DFT results

Within r2SCAN+rVV10 with independent particles and HSE06's gap, where absorption reaches 1 per μm, CsZnPSe4 in I222 (remark: by direct transitions alone, 0.34 eV above the indirect gap) is found to have a photon energy at which absorption reaches 1 per μm of 3.11 eV.
delafossite CuScO2 in R-3m was studied in a symmetry test for piezoelectricity, where its largest harvesting figure e31,f²/ε equals 0.0 GPa, its hydrostatic piezoelectric coefficient equals 0.0 pC/N, its largest piezoelectric shear coefficient equals 0.0 pC/N and its largest coupling of a shear thickness vibration equals 0.0 %.
Within GGA-PBEsol, CaAl2Si2 in P-3m1 is found to have a density of 2.42 g/cm³ and a states at Fermi level of 0.15 per eV per atom.
BaBiO2Cl in Cmcm was studied in r2SCAN+rVV10, where its change of the mean refractive index with pressure equals 15.24 10⁻³ per GPa, its largest stress-optic coefficient equals 10.1 per TPa, its largest acousto-optic figure of merit for longitudinal sound equals 15.7 10⁻¹⁵ s³/kg and its largest Brillouin figure n⁷p²/ρv equals 264 10⁻⁹ m² s/kg.
LiTaPd2 in I4/mmm was studied in GGA-PBEsol, where its formation energy equals -0.29 eV per atom.
Ca2PtSiI in R3m was studied in r²SCAN, where its formation energy equals -1.30 eV per atom.
ThSb in Fm-3m was studied in r²SCAN, where its volume equals 32.4 Å³ per atom. Measurements on it find a volume of 31.52 Å³/atom (diffraction).
CsZnSb in P63/mmc was studied in r²SCAN, where its formation energy equals -0.51 eV per atom.
Within r²SCAN, ScCoSb in Pnma is found to have a volume of 18.0 Å³ per atom.
Within r²SCAN, zincblende ZnS is found to have a magnetic moment of 0.00 μB per atom.
Within r2SCAN+rVV10, K2Te2 in Immm is found to have a computed band gap of 0.55 eV.
Within r²SCAN, MgZnWN3 in Cc (remark: the magnetic order is undecided) is found to have a magnetic moment of 0.07 μB per atom.
YGaO in Cmcm was studied in r2SCAN+rVV10, for the best-conducting or the mean polarisation, where its energy of the lowest plasmon for the best-conducting or the mean polarisation equals 2.43 eV.
Within a learned potential, quasi-harmonic to first order, on a structure that the potential relaxed and DFT didn't, filled skutterudite CaOs4Sb12 is found to have a thermal expansion along c at 300 K by a learned potential of 7.9 10⁻⁶/K.
LiAs in P21/c was studied in r²SCAN, where its electronic permittivity equals 11.63, its lowest optical vibration at Γ equals 43 cm⁻¹ and its highest vibration at Γ, with the longitudinal shift equals 380 cm⁻¹.
Within r²SCAN, MgSc2O4 in R3m is found to have an electronic permittivity of 3.76, a lowest optical vibration at Γ of 149 cm⁻¹ and a highest vibration at Γ, with the longitudinal shift of 723 cm⁻¹.
Within HSE06, K2SrCoH5 in I4mm is found to have a computed least direct gap of 0.78 eV.
Within HSE06, Na(H2S)(SeH) in C2/m is found to have a computed least direct gap of 4.07 eV.
Within r²SCAN, LiTcN2 in I-42d is found to have a volume of 12.0 Å³ per atom.
In2PSBr in P3m1 was studied in r2SCAN+rVV10, averaged at 300 K, where its mean hole mass equals 1.02 mₑ.
Within a calculation of effective masses (r2SCAN on HSE06's structure, without spin-orbit coupling), Ba2LuBiO6 in Fm-3m is found to have a hole mass in the lightest direction of 1.16 mₑ, a hole mass in the heaviest direction of 1.16 mₑ, a holes' distance to the next band at their edge of 0.00 eV, an electrons' least distance to the next band, among the states near their edge of 2.63 eV and a holes' least distance to the next band, among the states near their edge of 0.00 eV.
Nb6AuCd in Pm-3 was studied in r²SCAN, where its computed band gap equals 0.00 eV.
wulfenite (PbMoO4) was studied in r2SCAN+rVV10, where its static dielectric constant equals 24.0. When it is measured, the static permittivity is 40.6 (tetragonal, along c).
Within GGA-PBEsol, KMg2Zn2P3 in R-3m is found to have a formation energy of -0.52 eV per atom.